{"compound": "YLaK2O4", "space_group": "P2/m", "system": "strained +1.12% in shear between [010] and [001]", "method": "r2SCAN meta-GGA", "strain-induced change in total energy [meV/atom]": 0.226, "σ_shear [GPa]": 0.373}
{"compound": "InSc6N7", "space_group": "R-3", "method": "EV93", "conduction-band effective mass [mₑ]": 0.38}
{"compound": "VCdCaO4", "space_group": "Cm", "method": "r2SCAN meta-GGA", "conduction-band effective mass [mₑ]": 2.56}
{"compound": "Ag2SrTe2", "space_group": "P-3m1", "system": "in the CaAg2Te2 lattice", "method": "HSE06 hybrid DFT", "calculated E_gap [eV]": 1.86}
{"compound": "cupric selenite", "space_group": "P-1", "method": "LDA+U", "remark": "not the ground state", "net magnetic moment μ [μB/atom]": 0.20, "measured": "CuSeO3 (Pnma): saturation moment per atom 0.14 μB (powder, magnetometry)"}
{"compound": "Pt4Ni", "space_group": "I4/m", "method": "r2SCAN meta-GGA", "length of lattice vector a [angstrom]": 6.121, "c lattice constant [angstrom]": 3.882, "mass density [g cm⁻³]": 19.16, "avg. NN distance rNN [angstrom]": 2.708, "mean Ni–neighbor distance (12 nearest neighbors) [angstrom]": 2.732}
{"compound": "Fe2MnTi3", "space_group": "P4/mmm", "method": "r2SCAN meta-GGA", "heat of formation [eV/atom]": -0.20}
{"compound": "PbO", "space_group": "Pnma", "system": "at 1 GPa", "method": "r2SCAN+rVV10", "calculated lowest direct bandgap [eV]": 2.197, "measured": "PbO (P4/nmm) at ambient pressure: smallest direct gap 2.84 eV (300 K, optical absorption)"}
{"compound": "GaCuSTe", "space_group": "I2_12_12_1", "method": "DFT (PBEsol)", "average volume per atom [Å³/atom]": 22.3}
{"compound": "CuCNSe", "space_group": "P6_3mc", "method": "PET-OMat-S (machine-learned potential)", "frequency of the lowest Γ-point optical mode (negative values denote imaginary frequencies) [1/cm]": 29.57, "isotropic average of the lattice thermal conductivity tensor at 300 K [W/(m K)]": 2.963, "phonon thermal conductivity perpendicular to the c-axis at 300 K [W/(m K)]": 2.252, "c-axis lattice thermal conductivity at 300 K [W/(m K)]": 4.385, "directionally averaged lattice thermal conductivity at 300 K without isotope scattering [W/(m K)]": 2.976}
{"compound": "Hf2LiIn", "space_group": "P4/mmm", "method": "PET-OMat-S (machine-learned potential)", "remark": "without LO-TO splitting", "highest optical phonon frequency at Γ [1/cm]": 424}
{"compound": "hafnium(IV) oxide", "space_group": "Pbcn", "system": "in the TiO2 lattice", "method": "r2SCAN meta-GGA", "avg. NN distance rNN [angstrom]": 1.967, "average Hf-site bond length (6 nearest neighbors) [angstrom]": 2.037}
{"compound": "RhCuO2", "space_group": "R-3m", "system": "in the CuGaO2 lattice", "method": "DFT (PBEsol)", "remark": "doubtful: a control may not isolate what it is meant to, or may not be quite as described", "avg. NN distance rNN [angstrom]": 1.858}
{"compound": "CuRhScSi", "space_group": "F-43m", "method": "OFR2", "average volume per atom [Å³/atom]": 14.1}
{"compound": "Ge4Te4SSe3", "space_group": "Cm", "method": "HSE06 hybrid DFT", "calculated E_gap [eV]": 0.00}
{"compound": "SnAl2Te", "space_group": "I-42d", "method": "PET-OMat-S (machine-learned potential)", "elastic stiffness coefficient c44 [GPa]": 28.64, "Poisson's ratio (Hill)": 0.250, "vL (polycrystal) [km/s]": 4.184, "speed of sound (shear waves, polycrystal) [km/s]": 2.416, "Debye temperature (elastic) [K]": 253.8}
{"compound": "HfAg5", "space_group": "P4/mmm", "system": "-1% biaxial strain in the (001) plane", "method": "mBEEF", "average volume per atom [Å³/atom]": 17.8}
{"compound": "CdI2-type hafnium(IV) selenide", "system": "uniaxial strain ∥ [11-20]: -2.4%", "method": "r2SCAN+D3(BJ)", "mean lateral strain ε_lat [%]": 0.429}
{"compound": "SnGe5", "space_group": "Imm2", "system": "+4.5% biaxial strain in the (010) plane", "method": "PET-MAD-S 1.6 (machine-learned potential)", "frequency of the lowest Γ-point optical mode (negative values denote imaginary frequencies) [1/cm]": 73.63}
{"compound": "Zr3Mn2Pd", "space_group": "P4/mmm", "method": "DFT (PBEsol)", "frequency of the lowest Γ-point optical mode (negative values denote imaginary frequencies) [1/cm]": 59.10}
{"compound": "MgScZr", "space_group": "P3m1", "method": "optPBE-vdW", "ρ0λ along c [10⁻¹⁶ Ω m²]": 22.64}
{"compound": "PtRb2S2", "space_group": "Immm", "method": "r2SCAN meta-GGA", "average volume per atom [Å³/atom]": 26.5, "measured": "volume 26.33 Å³/atom (diffraction)"}
{"compound": "Pd5Mg", "space_group": "P-62m", "method": "HSEsol", "calculated E_gap [eV]": 0.00}
{"compound": "SnCdNa2O4", "space_group": "I-4", "method": "r2SCAN+D3(BJ)-ATM", "remark": "doubtful: it includes the strain energy of another functional's geometry", "heat of formation [eV/atom]": -1.62}